Simulation summary

| Crystal | Space group | Case | Method | Remark | Highest optical phonon frequency at Γ [cm⁻¹] | observed |
|---|---|---|---|---|---|---|
| SO3 | P21/c, no. 14 | (001) biaxial strain, ε∥ = +2.25%, ε⊥ = 0 | HSE06+D3(BJ) | without LO-TO splitting | 1561 | - |
| KClF6 | R-3 | - | r2SCAN | without LO-TO splitting | 572 | - |
| HgTe | P42/mnm, no. 136 | - | PBEsol | without LO-TO splitting | 140 | HgTe (zinc blende, F-43m): highest zone-centre phonon 116 cm⁻¹ (film, 1.5 K, resonant Raman scattering) |
| α-PtO2 | P63mc, no. 186 | (0001)-plane biaxial strain: -1% | rev-vdW-DF2 | without LO-TO splitting | 587 | unstrained PtO2 (α, P-3m1): highest zone-centre phonon 560 cm⁻¹ (Eg, highest of Raman-active modes only, Raman scattering) |